Calculated properties

η-Mn3N2 (I4/mmm) by r²SCAN → relative volume increase due to zero-point motion 0.91 % of volume, mean atomic volume V$_{at}$ (T = 300 K) 10.73 Å3/atom, crystal density (300 K) 5.97 g/cm³, bulk modulus without zero-point or thermal effects 135 GPa, bulk modulus K at T = 0 K 131 GPa, bulk modulus K at T = 300 K 129 GPa
pentaniobium trisilicide (I4/mcm) by r²SCAN → relative volume increase due to zero-point motion 0.36 % of volume, mean atomic volume V$_{at}$ (T = 300 K) 16.22 Å3/atom, crystal density (300 K) 7.02 g/cm³, bulk modulus without zero-point or thermal effects 204 GPa, bulk modulus K at T = 0 K 201 GPa, bulk modulus K at T = 300 K 199 GPa [lab value: volume 15.91 Å³/atom (diffraction), density 7.2 g/cm³ (β, tetragonal, from X-rays)]
MnP-type zirconium monotelluride by r²SCAN → relative volume increase due to zero-point motion 0.31 % of volume, mean atomic volume V$_{at}$ (T = 300 K) 25.03 Å3/atom, crystal density (300 K) 7.26 g/cm³, bulk modulus without zero-point or thermal effects 90 GPa, bulk modulus K at T = 0 K 89 GPa, bulk modulus K at T = 300 K 86 GPa [lab value: volume 24.20 Å³/atom (293 K, diffraction)]
LaIr2Si2 (I4/mmm) by r²SCAN → relative volume increase due to zero-point motion 0.33 % of volume, mean atomic volume V$_{at}$ (T = 300 K) 17.80 Å3/atom, crystal density (300 K) 10.81 g/cm³, bulk modulus without zero-point or thermal effects 148 GPa, bulk modulus K at T = 0 K 145 GPa, bulk modulus K at T = 300 K 141 GPa [lab value: volume 17.18 Å³/atom (diffraction)]
MgNi3B2 (P6422) by r²SCAN → relative volume increase due to zero-point motion 0.84 % of volume, mean atomic volume V$_{at}$ (T = 300 K) 9.94 Å3/atom, crystal density (300 K) 6.18 g/cm³, bulk modulus without zero-point or thermal effects 207 GPa, bulk modulus K at T = 0 K 200 GPa, bulk modulus K at T = 300 K 197 GPa
Zn$_{2}$Ta (P6$_{3}$/mmc) by r²SCAN → relative volume increase due to zero-point motion 0.38 % of volume, mean atomic volume V$_{at}$ (T = 300 K) 14.70 Å3/atom, crystal density (300 K) 11.74 g/cm³, bulk modulus without zero-point or thermal effects 167 GPa, bulk modulus K at T = 0 K 165 GPa, bulk modulus K at T = 300 K 161 GPa
D03 triiron silicide by r²SCAN → relative volume increase due to zero-point motion 0.80 % of volume, mean atomic volume V$_{at}$ (T = 300 K) 11.30 Å3/atom, crystal density (300 K) 7.18 g/cm³, bulk modulus without zero-point or thermal effects 175 GPa, bulk modulus K at T = 0 K 170 GPa, bulk modulus K at T = 300 K 164 GPa [lab value: volume 11.24 Å³/atom (diffraction), density 7.191 g/cm³ (single crystal, 293 K)]
Zn$_{3}$Ni$_{2}$Ge (Fd$\bar{3}$m) by r²SCAN → relative volume increase due to zero-point motion 0.56 % of volume, mean atomic volume V$_{at}$ (T = 300 K) 13.17 Å3/atom, crystal density (300 K) 8.12 g/cm³, bulk modulus without zero-point or thermal effects 140 GPa, bulk modulus K at T = 0 K 137 GPa, bulk modulus K at T = 300 K 131 GPa [lab value: density 7.96 g/cm³ (Ni2SiZn3 type, X-ray density, X-ray diffraction)]